Simulation summary

Within r2SCAN+U, VY2O5 (space group P2_12_12_1) is found to have a V/N of 12.7 Å³/atom. RuCaSiSe5 (space group P2_1) was studied in r2SCAN meta-GGA, where its V/N equals 23.6 Å³/atom. Within r2SCAN meta-GGA, ordered Ba0.375Sr0.625Si2 (space group Pm) is found to have a V/N of 27.1 Å³/atom. Within r2SCAN meta-GGA, Rh5AuC4 (space group P21/c) is found to have a V/N of 12.7 Å³/atom. Sc2Mg2O5 (space group C2/m) was studied in r2SCAN meta-GGA, where its V/N equals 11.1 Å³/atom. Ga8As7N (space group F-43m) was studied in r2SCAN meta-GGA, where its V/N equals 21.1 Å³/atom. TiN2O6 (space group P-31c) was studied in r2SCAN+U+rVV10, where its V/N equals 11.2 Å³/atom. Within r2SCAN meta-GGA, Cu2S (space group P43212) is found to have a V/N of 14.5 Å³/atom. Measurements on it find a volume of 15.02 Å³/atom (diffraction). Pd5As3 (space group Pmm2) was studied in r2SCAN+rVV10, where its V/N equals 16.2 Å³/atom. Within r2SCAN meta-GGA, WIn2SrTe6 (space group P1) is found to have a V/N of 35.3 Å³/atom. Within HSEsol, Ba2Sb2Te5 (space group P212121) is found to have a V/N of 35.4 Å³/atom. Within r2SCAN+rVV10, SnGaZnSb3 (space group Cm) is found to have a V/N of 30.2 Å³/atom.